Calculated properties

CuNO3 in R-3c was studied in hybrid DFT (HSE06), where its theoretical band-gap energy equals 1.46 eV.
Within DFT (PBEsol), MgMoN2 in P63/mmc (+1.6% uniaxial strain along [11-20], other dimensions held) is found to have a theoretical band-gap energy of 0.60 eV.
Ag1 Au1 Ba2 Se2 Te4 Y2 in Amm2, No. 38 was studied in hybrid DFT (HSE06), where its theoretical band-gap energy equals 1.31 eV.
Within AM05, Co1 In1 Ni2 Pd1 in P3m1, No. 156 is found to have a theoretical band-gap energy of 0.00 eV.
SrTiO3 in P21/m (+1.5% uniaxial strain along [001]) was studied in DFT (r2SCAN), where its theoretical band-gap energy equals 4.44 eV. Measurements on unstrained SrTiO3 (perovskite) find a band gap of 3.2 eV (indirect, approximate).
Within HSE06+D3(BJ), Zr3PtSe8 in P-3m1 (remark: doubtful: the gap is so narrow that the bands may be crossed or inverted) is found to have a theoretical band-gap energy of 0.09 eV.
Co1 La1 O6 Po1 in P312, No. 149 (+4.5% biaxial strain parallel to (0001)) was studied in hybrid DFT (HSE06), where its theoretical band-gap energy equals 2.33 eV.
Within DFT (PBEsol), P3 S2 Te1 Y6 in C2/m, No. 12 is found to have a theoretical band-gap energy of 0.00 eV.
Within evGW@r2SCAN, Au1 C2 K1 in P4/mmm, No. 123 is found to have a theoretical band-gap energy of 4.20 eV.
Within hybrid DFT (HSE06), ordered Mg0.4Cd0.4Hg0.2Te in Imm2, No. 44 ((100) plane strained biaxially by +1.6%, remaining dimensions unchanged) is found to have a theoretical band-gap energy of 1.65 eV.
Al2 As1 B3 N4 in Imm2, No. 44 was studied in HISS, where its theoretical band-gap energy equals 1.75 eV.
Sc2AsPSe6Te2 in P1 was studied in r2SCAN50, where its theoretical band-gap energy equals 3.12 eV.
Within HSEsol, ordered NaIn0.5Ga0.5Te2 in I-4, No. 82 (at 8 GPa) is found to have a theoretical band-gap energy of 0.88 eV.
Within hybrid DFT (HSE06), Be5 Cu1 in F-43m, No. 216 (lattice fixed to that of Be5Pd) is found to have a theoretical band-gap energy of 0.00 eV.
Within DD-PBE0+SOC, Ge1 O4 Sr2 in P21/m, No. 11 (at 4 GPa) is found to have a theoretical band-gap energy of 7.04 eV.
Within optPBE-vdW, ordered AlI0.5Br0.5 in C2/m, No. 12 is found to have a theoretical band-gap energy of 0.44 eV.
Within DFT (LDA), LiBr in P42/mnm is found to have a theoretical band-gap energy of 4.63 eV. Experiment gives LiBr (Fm-3m) a band gap of 7.6 eV.
As1 In2 N1 in P-4m2, No. 115 (-2.4% biaxial strain parallel to (001)) was studied in hybrid DFT (HSE06), where its theoretical band-gap energy equals 0.00 eV.
Within HISS, Al1 Ga1 S1 Se2 Te1 Zn1 in P1, No. 1 is found to have a theoretical band-gap energy of 3.14 eV.
half-Heusler TiPtGe in F-43m, No. 216 (-1% strain applied along the [111] axis) was studied in revPBE0, where its theoretical band-gap energy equals 2.26 eV.
N1 Ni1 Sr2 Zn1 in P4/mmm, No. 123 was studied in PBEsol+DMFT, where its theoretical band-gap energy equals 0.00 eV.
FePt2Ni in P4/mmm (-0.75% uniaxial strain along [001]) was studied in HSEsol, where its theoretical band-gap energy equals 0.00 eV.
Within DFT (r2SCAN), Co1 Nb1 Si1 in F-43m, No. 216 (lattice fixed to that of VCoSi) is found to have a theoretical band-gap energy of 0.96 eV.
Sn1 Te2 in R-3m, No. 166 (lattice fixed to that of ZrTe2) was studied in HSE06+D3(BJ), where its theoretical band-gap energy equals 0.00 eV.
Be1 S2 Zn1 in P-4m2, No. 115 (at 6 GPa) was studied in HSE06+D3(BJ), where its theoretical band-gap energy equals 3.91 eV.
scheelite-type BiAsO4 was studied in DFT (LDA), where its theoretical band-gap energy equals 3.00 eV.
Within HISS, Fe3 Ge2 Sn1 in P6/mmm, No. 191 (-1.5% strain applied along the [11-20] axis) is found to have a theoretical band-gap energy of 0.00 eV.
Within HISS, Hf1 Sb2 in P4/nmm, No. 129 is found to have a theoretical band-gap energy of 0.00 eV.
RbPbIrH6 in P3m1 (on the lattice of CsPbIrH6) was studied in DD-r2SCANH, where its theoretical band-gap energy equals 3.63 eV.
2H-WS2 in P63/mmc, No. 194 (+2.25% shear deformation between [0001] and [1-100]) was studied in MN12-SX, where its theoretical band-gap energy equals 1.61 eV. Experiment gives unstrained WS2 (P63/mmc) a band gap of 1.4 eV (bulk, indirect).
Within DFT (LDA), C1 Hf2 Sb1 in R-3m, No. 166 (lattice fixed to that of Ti2CSb) is found to have a theoretical band-gap energy of 0.00 eV.
Cs1 O3 Rb1 Sn2 in R-3m, No. 166 (-0.8% biaxial strain parallel to (10-10)) was studied in DFT (LDA), where its theoretical band-gap energy equals 0.75 eV.